Calculated properties

Zr2NP [#166] by GGA-PBE → density 6.232 g/cm³, mean distance to the nearest neighbour 2.403 Å, lattice constant a 3.438 Å, lattice constant c 17.75 Å, mean distance from the Zr site to its 3 nearest neighbours 2.320 Å
WC-type VN [P-6m2] by rSCAN → density of states at the Fermi level 0.107 states/eV per atom, energy relative to the rocksalt structure -204.5 meV/atom
8H-zinc monosulfide by PBE+U → hole mass (harmonic mean over directions) 0.444 m_e; vs experiment: ZnS (phase not stated): hole mass = 0.57 m_e (average weighted mass)
SrHfPt2 [#38] by GGA-PBE → density of states within about 0.2 eV of the Fermi level 0.506 states/eV per atom, mean Fermi velocity 4.622 10⁵ m/s
LiPd [#187], +3% biaxial strain in the (10-10) plane, other dimensions held by GGA-PBEsol (remark: without LO-TO splitting) → highest zone-center phonon 361 cm⁻¹
Ge4SSe2Te [Pm], +1% biaxial strain in the (001) plane by rev-vdW-DF2 → lattice constant a 4.521 Å, lattice constant b 3.954 Å, lattice constant c 11.03 Å, density 5.121 g/cm³, mean distance to the nearest neighbour 2.559 Å, shortest distance from S to its first shell of neighbours 2.420 Å
ScPb2NbO6 [Amm2], -1.5% biaxial strain in the (001) plane, other dimensions held by BLYP → calculated smallest direct gap 2.800 eV; vs experiment: unstrained ScPb2NbO6 (alloy, Pm-3m): band gap = 3.2 eV (optical absorption edge)
CuMnVF6 [#102] by r²SCAN → formation energy -2.66 eV per atom
MnFe2 [#69] by GGA-PBE → magnetic moment 1.72 μB per atom
InSbSeTe2, sheet by HSE → calculated band gap 0.48 eV
TlGaPAs [#119] by GGA-PBEsol → volume 24.8 Å³ per atom
Ni5Co3Al8 [Pmmm] by SevenNet-l3i5 (machine-learned potential) (remark: without LO-TO splitting) → highest zone-center phonon 330 cm⁻¹
trigermanium tetranitride (Ge3N4) [#159], +1% biaxial strain in the (0001) plane, other dimensions held by HSE06@PBE → calculated smallest direct gap 3.751 eV
Ti4S3SeTe4 [#156] by GGA-PBE (remark: doubtful: it includes the strain energy of another functional's geometry) → formation energy -1.07 eV per atom
Mg5Zn [#10] by GGA-PBEsol → lattice constant a 5.326 Å, lattice constant b 3.131 Å, lattice constant c 14.96 Å, density 2.489 g/cm³, mean distance to the nearest neighbour 2.921 Å, β of the conventional cell 91.93 °
CdZnP4 [#22] by PET-OMat-S (machine-learned potential) → volume 21.0 Å³ per atom